Within r2SCAN+rVV10, TlCl (Pm-3m) is found to have a frequency of the lowest Γ-point optical mode of 61 cm⁻¹, a highest Γ-point phonon frequency including LO–TO splitting of 169 cm⁻¹ and an average polar-mode frequency ⟨ω⟩ of 61 cm⁻¹.
Mo6IrSi (Pm-3) (wavelength: 633, thickness: 10) was studied in r²SCAN, where its C* value in CIELAB colour space equals 2, its integrated solar absorptance A_sol of an optically flat surface equals 34 %, its visible light transmittance of a film 10 nm thick equals 9 %, its hyperbolic window width ΔE equals 0.00 eV and its difference in %R between polarizations (λ = 633 nm) equals 0 points.
BeIn2F4 (Pnma) was studied in r²SCAN, where its total magnetic moment per atom equals 0.0 μB/atom.
Within r²SCAN, wadeite-type K2Si4O9 is found to have an optical permittivity ε_opt of 2.61, a wavenumber of the softest optical phonon of 90 cm⁻¹, a highest Γ-point phonon frequency including LO–TO splitting of 1206 cm⁻¹ and a dielectric factor 1/ε∞ − 1/ε0 in the Fröhlich coupling of 0.239.
Within r2SCAN+rVV10, LiAl2Se3I (Cm) is found to have a total magnetic moment per atom of 0.0 μB/atom.
Within a learned potential, which relaxed it where DFT didn't, ScZrBTe (R3m) is found to have a MLFF-relaxed volume of 19.34 Å3/atom, a formation energy of the structure optimised solely with a machine-learnt potential of -0.814 eV per atom and an energy above hull after MLIP-only relaxation of 248 meV per atom.
Li2CuCoO4 (Imma) was studied in r2SCAN+U, where its calculated energy gap equals 1.0 eV.
Within r2SCAN+rVV10 with independent particles and HSE06's gap, where absorption reaches 1 per μm, CuP4S3Br (P-1) (remark: by direct transitions alone, 0.19 eV above the indirect gap) is found to have a photon energy at which the absorption coefficient reaches 1 μm⁻¹ of 3.12 eV.
Within r²SCAN, Hg24Pb17Se11 (Cm) is found to have a density of 10.29 g/cm^3, an energy above the lowest-energy combination of other phases of 16 meV per atom, an E_coh per atom of 1.94 eV per atom and a density of states at the Fermi energy of 0.21 per eV per atom.
Li3Ta2VO9 (P3c1) was studied in r²SCAN, where its atomic volume equals 10 Å3/atom.
InGa2AsP2 (Cm) was studied in r2SCAN+rVV10, where its hole effective mass in the heaviest direction equals 1.40 mₑ, its vertical energy spacing from the valence band edge to the next band below equals 0.06 eV, its smallest splitting between the lowest and next conduction bands near the conduction band minimum equals 0.83 eV, its minimum energy spacing between the highest and second-highest valence bands near the band edge equals 0.03 eV, its energy separation between the CBM and the opposite-spin conduction band edge equals 0.00 eV and its abs(E_v↑ − E_v↓) equals 0.00 eV.
CaPb3 (Pm-3m) was studied in r²SCAN, where its atomic volume equals 30 Å3/atom. When it is measured, the volume is 29.25 Å³/atom (diffraction).
Within r²SCAN, Nb3O7Cl (Pnma) (remark: without LO-TO splitting) is found to have a highest Γ-point phonon frequency of 1003 cm⁻¹.
YAgTe2 (P3m1) was studied in a calculation of effective masses (r2SCAN on HSE06's structure, without spin-orbit coupling), where its r²SCAN mean hole effective mass m_h* equals 0.51 mₑ, its m*_DOS,e equals 2.08 mₑ, its electron effective mass in the lightest direction equals 0.59 mₑ, its m*_e along the heaviest axis equals 1.29 mₑ, its energy separation to the next conduction band at the CBM equals 1.50 eV and its m*_DOS,h equals 1.17 mₑ.
Li2BeF4 (Cmcm) was studied in r²SCAN, where its optical permittivity ε_opt equals 1.62.
Lu3BeB5 (P-62m) was studied in r²SCAN, where its hyperbolic window width ΔE equals 0.00 eV, its C* value in CIELAB colour space equals 3, its lightness L* equals 73, its CIE a* equals 1, its colour coordinate b* equals 3 and its minimum principal-axis plasma energy ħω_p,min equals 4.78 eV.
ScIrSn (Pnma) was studied in r²SCAN, where its density equals 10.11 g/cm^3, its energy above the lowest-energy combination of other phases equals 76 meV per atom, its E_coh per atom equals 5.59 eV per atom and its density of states at the Fermi energy equals 0.17 per eV per atom.
BaCa (Pm-3m) was studied in r²SCAN, where its calculated energy gap equals 0.0 eV.
Within r²SCAN, LiMgIrAl (P4/nmm) is found to have a ρ_ph(300 K) along the best-conducting direction (r2SCAN) of 7.08 uOhm cm.
Within r²SCAN, TaPt2Zn (I4/mmm) is found to have an atomic volume of 15 Å3/atom.
Cs2Ni3Se4 (Fmmm) was studied in r²SCAN, where its optical permittivity ε_opt equals 7.04.
Within r2SCAN+rVV10, Li2GeTe2 (Cm) (non-spin-polarized) is found to have a formation energy per atom of -0.7 eV per atom.
Within HSE, Cs2AuH (P4/mmm) is found to have a calculated minimum direct energy gap of 2.27 eV.
Within r2SCAN, of the electrons alone, at long wavelengths, ordered KTe0.5Se1.5 (Pnma) is found to have an optical anisotropy Δn of 0.755 and a refraction index of 2.239.